{"compound": "BiAsN2F2", "space_group": "C2/c", "system": "+1.5% shear strain between [001] and [010]", "method": "PBE+D3(BJ)", "theoretical smallest direct gap [eV]": 2.228}
{"compound": "rhombohedral FeScO3 (iron scandium oxide)", "space_group": "R32", "system": "at 4 GPa", "method": "r²SCAN+rVV10", "theoretical smallest direct gap [eV]": 2.053}
{"compound": "beta-CdP2", "method": "HSE06@PBE", "theoretical smallest direct gap [eV]": 2.313, "measured": "band gap = 2.02 eV (single crystal, 293 K)"}
{"compound": "monoclinic ordered SnGe1.5Si0.5N4", "space_group": "Cm", "system": "+2.4% uniaxial strain along [001], other dimensions held", "method": "HSE06@PBE", "theoretical smallest direct gap [eV]": 1.967}